Ti2GeC MAX phase (P63/mmc): calculated and measured properties

### Bulk modulus
| source | value | notes |
|---|---|---|
| r2SCAN+D4 | 170 GPa | calculated |
| PBE0 | 175 GPa | calculated |
| HSEsol | 183 GPa | calculated |
| PET-OMat, Reuss's bound at 300 K, on a structure that the potential relaxed and DFT didn't | 144 GPa | calculated |
| PBEsol | 169 GPa | calculated |
| HSE06 | 173 GPa | calculated |
| r2SCAN+D3 | 173 GPa | calculated |
| revPBE | 148 GPa | calculated |
| PBE | 155 GPa | calculated |
| LDA | 179 GPa | calculated |
| r2SCAN | 166 GPa | calculated |
| vdW-DF3-opt2 | 163 GPa | calculated |
| RPBE | 146 GPa | calculated |
| B3LYP | 154 GPa | calculated |
| lab | 211 GPa | 298 K, compression |

### Density
| source | value | notes |
|---|---|---|
| PBEsol | 5.76 g/cm³ | calculated |
| PBE | 5.57 g/cm³ | calculated |
| r2SCAN | 5.63 g/cm³ | calculated |
| r2SCAN+rVV10 | 5.67 g/cm³ | calculated |
| lab | 5.68 g/cm³ | theoretical density from lattice parameters |
| lab | 5.64 g/cm³ | H-phase, X-ray density, X-ray diffraction |

### Lattice constant a
| source | value | notes |
|---|---|---|
| HSEsol | 3.036 Å | calculated |
| SCAN | 3.073 Å | calculated |
| r2SCAN | 3.087 Å | calculated |
| AM05 | 3.048 Å | calculated |
| PBE | 3.089 Å | calculated |
| r2SCAN+rVV10 | 3.077 Å | calculated |
| BLYP | 3.143 Å | calculated |
| vdW-DF-cx | 3.063 Å | calculated |
| PBE0 | 3.051 Å | calculated |
| PBEsol | 3.053 Å | calculated |
| OFR2 | 3.076 Å | calculated |
| HSE06 | 3.057 Å | calculated |
| LDA | 3.029 Å | calculated |
| rVV10 | 3.111 Å | calculated |
| lab | 3.07 Å | MAX phase |
| lab | 3.078 Å | powder |
| lab | 3.079 Å | powder |